DFT results

Hf3TeSe5 in P31m by r2SCAN+rVV10, without spin-orbit coupling, at 300 K → m*_DOS,e 1.74 mₑ, valence-band DOS effective mass 0.92 mₑ
Ti2GaC MAX phase(10-10) by r2SCAN → work function 3.95 eV
Ba6IrAu intermetallic in C2 by r2SCAN → bulk modulus B_0 10 GPa
RaAu intermetallic in Cmcm by r2SCAN → net magnetic moment μ 0.00 μ_B/atom
CsBa2LaNi8P8 in P4/nmm by r2SCAN, from the Fermi surface → mean free-carrier plasma frequency ω_pl 4.16 eV
Ho2Ni3Si5 (holmium nickel silicide) in Ibam, (101) surface plane, NM calculation by r2SCAN → surface energy σ 1.50 J/m²
RuAsSe in P21/c by r2SCAN+rVV10 → ΔH_f -0.50 eV/atom
Li2W2O7 (lithium tungsten oxide) in C2 by r2SCANh → average volume per atom 12.0 Å³ per atom [measured: Li2W2O7 (P-1): volume 12.26 Å³/atom (diffraction)]